## tetragonal In2V3Ta3 (I4mm, tetragonal)
SOGGA results
formation energy from the elements: 0.02 eV atom⁻¹

## Ta3AgAu2Zn6 (Cmmm)
PET-OMat-S (machine-learned potential) results
formation energy from the elements: -0.08 eV atom⁻¹

## rhombohedral Bi2CuFeO6 (R3, rhombohedral)
DFT-PBEsol results
remark: not the ground state
formation energy from the elements: -1.16 eV atom⁻¹

## Sc8Si2N2Se3S (C2/m)
PET-OMAD-S (machine-learned potential) results
formation energy from the elements: -1.46 eV atom⁻¹

## monoclinic PdNiFe8Mn4 (C2, monoclinic)
DFT-r2SCAN results
remark: doubtful: it includes the strain energy of another functional's geometry
formation energy from the elements: 0.31 eV atom⁻¹

## rhombohedral Be2Mg3Se4Te (R3m, rhombohedral)
DFT-HSE06 results
formation energy from the elements: -1.00 eV atom⁻¹

## orthorhombic SnPbS2 (Amm2, orthorhombic)
DFT-HSE06 results
remark: doubtful: it includes the strain energy of another functional's geometry
formation energy from the elements: -0.46 eV atom⁻¹

## rhombohedral Pd3TeSe5 (R3, rhombohedral)
DFT-r2SCAN results
formation energy from the elements: -0.32 eV atom⁻¹

## orthorhombic Ga2In2LuN5 (Immm, orthorhombic)
WC results
remark: doubtful: it includes the strain energy of another functional's geometry
formation energy from the elements: -0.49 eV atom⁻¹

## orthorhombic LuSiNO2 (Imma, orthorhombic)
SevenNet-l3i5 (machine-learned potential) results
formation energy from the elements: -2.30 eV atom⁻¹

## monoclinic Ni3ZrGe2Si2 (Pm, monoclinic)
optB88-vdW results
remark: doubtful: it includes the strain energy of another functional's geometry
formation energy from the elements: -0.29 eV atom⁻¹

## Ga3NAs2 (P3m1)
PET-OMat-S (machine-learned potential) results
formation energy from the elements: -0.11 eV atom⁻¹

## monoclinic Ag5SbSe4 (C2/m, monoclinic)
SOGGA results
formation energy from the elements: -0.02 eV atom⁻¹

## Ti4Ge2SnPb (P2/m)
DFT-r2SCAN results
formation energy from the elements: -0.30 eV atom⁻¹

## hexagonal NbAlCN (P-6m2, hexagonal)
rVV10 results
remark: doubtful: it includes the strain energy of another functional's geometry
formation energy from the elements: -0.55 eV atom⁻¹

## hexagonal Al6Ba5 (P-6m2, hexagonal)
SCAN+rVV10 results
formation energy from the elements: -0.27 eV atom⁻¹

## monoclinic CdZr4 (C2/m, monoclinic)
DFT-r2SCAN results
formation energy from the elements: -0.03 eV atom⁻¹

## tetragonal PdIrSi (P4/nmm, tetragonal)
SevenNet-l3i5 (machine-learned potential) results
formation energy from the elements: -0.42 eV atom⁻¹

## Mg2CoSn (P63/mmc)
TPSS results
remark: doubtful: it includes the strain energy of another functional's geometry
formation energy from the elements: -0.10 eV atom⁻¹

## orthorhombic Co3Fe5Ti (Imm2, orthorhombic)
DFT-r2SCAN results
remark: doubtful
formation energy from the elements: -0.18 eV atom⁻¹

## tetragonal ordered Mg0.4Cd0.6S (I-4m2, tetragonal)
DFT-HSE06 results
formation energy from the elements: -1.06 eV atom⁻¹

## monoclinic TlLa2NaSe4 (P2/m, monoclinic)
PET-OMat-S (machine-learned potential) results
formation energy from the elements: -1.60 eV atom⁻¹

## Cd4SnSiO8 (P2/m)
SOGGA11 results
remark: doubtful: it includes the strain energy of another functional's geometry
formation energy from the elements: -1.12 eV atom⁻¹

## cubic ThCs2Cl6 (Fm-3m, cubic)
DFT-HSE06 results
formation energy from the elements: -2.31 eV atom⁻¹
experiment: ThCs2Cl6 (P-3m1): formation enthalpy = -2128 kJ/mol, or -2.451 eV/atom (298 K, solution calorimetry in hydrochloric acid)

## Sr2CuN2O8 (C2/m)
DFT-PBEsol results
formation energy from the elements: -1.25 eV atom⁻¹

## tetragonal CdIn3Mg4 (P4/mmm, tetragonal)
AM05 results
formation energy from the elements: -0.12 eV atom⁻¹

## triclinic ZrAg2BaTeS2Se (P1, triclinic)
DFT-HSE06 results
remark: doubtful: it includes the strain energy of another functional's geometry
formation energy from the elements: -1.13 eV atom⁻¹

## orthorhombic TaHf2TiO8 (C222, orthorhombic)
DFT (LDA) results
remark: not the ground state; doubtful: it includes the strain energy of another functional's geometry
formation energy from the elements: -3.60 eV atom⁻¹

## cubic RuLa3Mg (Pm-3m, cubic)
rSCAN results
formation energy from the elements: -0.20 eV atom⁻¹

## monoclinic Sn4Au2PdCo (C2/m, monoclinic)
DFT-r2SCAN results
formation energy from the elements: -0.18 eV atom⁻¹

## Pb3ZnSSe3 (Cm)
DFT-PBEsol results
formation energy from the elements: -0.49 eV atom⁻¹

## tetragonal CoMn2Si (I4/mmm, tetragonal)
DFT-PBEsol results
remark: doubtful
formation energy from the elements: -0.41 eV atom⁻¹